DFT results

r2SCAN+D4 predicts that orthorhombic Ce1 Te3 (space group Cmcm) has a volume of 31.8 Å³/atom. In experiments on Ce1 Te3 (Ama2), the volume is 31.13 Å³/atom (diffraction).
B3LYP predicts that orthorhombic S3 Ta1 Tl1 (space group Pnma) has a theoretical band gap of 1.99 eV. Measurements on it find an optical gap of 0.78 eV (at an unstated temperature).
LAK predicts that half-Heusler ZrCoSb has a bulk modulus of 132 GPa. In the lab, ZrCoSb (F-43m) shows a bulk modulus of 135 GPa.
LDA predicts that calcite-type VBO3 has a volume of 8.5 Å³/atom. As measured, it has a volume of 8.64 Å³/atom (diffraction).
r2SCAN predicts that tetragonal Ho1 O4 P1 (space group I4_1/amd) has a bulk modulus of 159 GPa. Measurements on it find a bulk modulus of 152 GPa (zircon, single crystal, 300 K, high-pressure single-crystal XRD).
LAK predicts that orthorhombic O18 Se5 Sr2 V3 (space group Pnma) (remark: in its own antiferromagnetic order) has a net moment of 0.00 μB/atom.
BLYP predicts that SmAlO3 perovskite has a bulk modulus of 171 GPa. Experiment gives SmAlO3 (Pnma) a bulk modulus of 198 GPa (orthorhombic perovskite, Brillouin scattering).
PBEsol gives rocksalt CoO a spin moment of Co of 2.27 μB. In the lab, it shows an ordered moment of 3.8 μB (NaCl type, for Co, extrapolated to 0 K).
PBEsol gives PdH (space group Fm-3m) an elastic constant C33 of 241 GPa, an elastic constant C44 of 64.9 GPa and an elastic constant C66 of 64.9 GPa.
PBE0 gives tetragonal As2 Fe2 Sr1 (space group I4/mmm) a theoretical band gap of 1.00 eV.
vdW-DF-cx predicts that CsCl-type LaAg (space group Pm-3m) has a bulk modulus of 59 GPa. When it is measured, the bulk modulus is 48.9 GPa (270 K, from measured elastic constants).
optB88-vdW predicts that tetragonal B1 Ni2 (space group I4/mcm) has a lattice constant a of 4.967 Å and a lattice constant c of 4.295 Å. In experiments on B1 Ni2 (I4/mcm), a = 4.993, c = 4.249 Å (CuAl2 type).